{"formula": "BaSeTe", "sg": "Cc", "case": "Cl incorporated on the Te sublattice, doped with 12.5% chlorine", "xc": "DFT (PBEsol)", "length of lattice vector a [angstrom]": 10.09, "unit-cell parameter b [angstrom]": 5.037, "unit-cell edge length c [angstrom]": 9.488, "⟨dNN⟩ at the dopant site [angstrom]": 3.040, "relative variation of the volume per atom [%]": -2.026}
{"formula": "GaIn3Se4", "sg": "Cm", "case": "two-dimensional crystal, N = 2 layers", "xc": "PBE+D3(BJ)", "remark": "doubtful", "IP [eV]": 5.49}
{"formula": "CoFe2Ni", "sg": "P4/mmm", "case": "(110) face, film 6.1 angstroms in thickness", "xc": "BLYP", "remark": "doubtful: the cells may differ in a second way, such as a distortion that only some of them made, so their differences needn't come from the stated change", "density of states N(E) averaged over approximately EF ± 0.2 eV [states/eV per atom]": 0.936, "electron spin polarization in an energy window around EF [%]": -71.07}
{"formula": "orthorhombic magnesium silicon nitride", "case": "neutral native Mg interstitial, supercell size: 32 atoms", "xc": "DFT (PBEsol)", "largest host-atom relaxation distance [angstrom]": 1.523}
{"formula": "Hf2O9Pb3Ti", "sg": "P3m1", "xc": "DFT (PBEsol)", "largest normal-mode wavenumber at the simulation cell's Brillouin-zone center [cm^-1]": 808.4, "hole eff. mass (directional harmonic avg.) [m₀]": 0.706}
{"formula": "GeHfN4Sn2", "sg": "Cm", "case": "In incorporated on the Ge sublattice, 1 of 4 replaced", "xc": "DFT (PBE)", "substitution energy E_sub [eV]": 1.39}
{"formula": "NbRu3Ta2", "sg": "P4/mmm", "xc": "PET-OMat-S (machine-learned potential)", "lowest q = 0 optical phonon frequency ν_opt (minus sign if imaginary) [cm^-1]": 64.32}
{"formula": "layered hexagonal aluminum nitride", "xc": "MACE-MPA-0 (machine-learned potential)", "mean atomic volume [Å^3/atom]": 9.9, "measured": "AlN (P63mc): volume 10.43 Å³/atom (diffraction)"}
{"formula": "Pt2SSe3", "sg": "Pm", "case": "two-dimensional crystal, layer count 1", "xc": "r2SCAN+rVV10", "remark": "doubtful", "EA [eV]": 4.63}
{"formula": "Hg2ZnTe3", "sg": "Imm2", "xc": "TPSS", "remark": "doubtful: it includes the strain energy of another functional's geometry", "ΔHf [eV atom⁻¹]": -0.21}
{"formula": "PbS (lead sulfide)", "case": "two-dimensional crystal", "xc": "HSEsol", "EA [eV]": 2.80}
{"formula": "KLaTe2", "sg": "R-3m", "case": "neutral native K interstitial, 28-atom simulation cell, with respect to the elemental phases", "xc": "DFT (PBE)", "formation energy E_f [eV]": 1.07}